DFT results

| Formula | Symmetry | Case | Theory | Remark | Ionization energy [eV] | lab value |
|---|---|---|---|---|---|---|
| Ba₃Se₄I₂ (001) surface | C2/c, monoclinic | terminated by half a layer of Se over I, from the bulk band edges | hybrid DFT (HSE06) | - | 6.1 | - |
| TlSmSe₂ (thallium samarium selenide) | R3̄m, rhombohedral | (101̄4) slab, terminated by Se over TlSm, from the bulk band edges | hybrid DFT (HSE06) | 4f levels left out | 4.3 | - |
| Sr₂Ca(BO₃)₂ (201̄) surface | C2/m, monoclinic | terminated by O over B, from the bulk band edges | hybrid DFT (HSE06) | - | 6.2 | - |
| BaY₄Si₅O₁₇ (010) surface | P2₁/m, monoclinic | terminated by half a layer of O over O and Y, from the bulk band edges | hybrid DFT (HSE06) | - | 8.0 | - |
| TlBa₂PrCu₂O₇ (100) surface | P4/mmm, tetragonal | terminated by Tl₀.₅Cu₂O₃ (out of TlCu₂O₄) over Ba₂PrO₃, from the bulk band edges | DFT (r2SCAN) | 4f levels left out | 5.6 | - |
| SrTiO3 | Imma | (121) surface, ending in O over SrTiO, from the bulk band edges | hybrid DFT (HSE06) | - | 7.1 | SrTiO3 (cubic perovskite, Pm-3m): ionisation energy = 7.5 eV ((001) face, photoelectron spectroscopy) |
| YAgS₂ (yttrium silver sulfide) | Pnma, orthorhombic | (100) slab, terminated by S over Ag, from the bulk band edges | DFT (r2SCAN) | - | 6.7 | - |
| Ca₂(O₂)F₂ (111̄) surface | C2/m, monoclinic | terminated by F over O, from the bulk band edges | hybrid DFT (HSE06) | - | 6.3 | - |
| In₂V₂O₇ (indium vanadium oxide) | Cm, monoclinic | (110) slab, terminated by O over V, from the bulk band edges | hybrid DFT (HSE06) | - | 6.2 | - |
| FeIn3Ti2O10 | P21 | (101) surface, ending in O over 2 O, from the bulk band edges | r²SCAN+U | - | 6.8 | - |
| ordered RuSe₀.₅S₁.₅ (100) surface | P2₁, monoclinic | terminated by SeS over 2 Ru, from the bulk band edges | DFT (r2SCAN) | - | 5.3 | - |
| Sr₃LaP₃ (strontium lanthanum phosphide) | P2₁3, cubic | (210) slab, terminated by 2 Sr over P, from the bulk band edges | r²SCAN+rVV10 | - | 3.2 | - |
| Cu₂HfTe₃ (copper hafnium telluride) | C2/m, monoclinic | (401̄) slab, terminated by Te over Cu, from the bulk band edges | DFT (r2SCAN) | - | 4.6 | - |
| La₅Gd₃O₁₂ (lanthanum gadolinium oxide) | P1, triclinic | (011̄) slab, terminated by O over La₂GdO₃, from the bulk band edges | DFT (r2SCAN) | - | 4.7 | - |
| wurtzite-derived beta-copper gallium oxide (100) surface | - | terminated by O over Ga, O and Cu, from the bulk band edges | DFT (r2SCAN) | - | 5.1 | - |
| Gd₂OSe₂ (100) surface | Pnma, orthorhombic | terminated by Se over Gd, from the bulk band edges | hybrid DFT (HSE06) | - | 5.5 | - |
| Zn5Te4S | Imm2 | (152) surface, ending in Zn over Zn3Te4S, from the bulk band edges | r²SCAN+rVV10 | - | 5.3 | - |
| Hf₃Sn₂S₈ (hafnium tin sulfide) | C2/m, monoclinic | (311̄) slab, terminated by S over S and Hf, from the bulk band edges | hybrid DFT (HSE06) | - | 5.8 | - |
| Sr₂CaBN₃ (110) surface | P4/mmm, tetragonal | terminated by Sr₂CaBN₃ over Sr₂CaBN₃, from the bulk band edges | DFT (r2SCAN) | - | 2.4 | - |
| barium sulfate (100) surface | Pnma, orthorhombic | terminated by BaO over 3 O, from the bulk band edges | DFT (r2SCAN) | - | 5.8 | - |
| LiB₆C (010) surface | Amm2, orthorhombic | terminated by Li over 2 B, from the bulk band edges | hybrid DFT (HSE06) | - | 5.4 | - |
| AgCuZrTe₃ (silver copper zirconium telluride) | C2/m, monoclinic | (201̄) slab, terminated by Te over Te and Zr, from the bulk band edges | hybrid DFT (HSE06) | - | 5.0 | - |
| Sr2ScGaTe5 | Cmc21 | (100) surface, ending in Sr2ScGaTe5 over Sr2ScGaTe5, from the bulk band edges | r²SCAN+rVV10 | - | 4.8 | - |
| alpha-boron oxide (101̄0) surface | P3₁21, trigonal | terminated by BO (out of BO₂) over BO, O, O, BO, B, BO₂ and O, from the bulk band edges | DFT (r2SCAN) | - | 9.1 | - |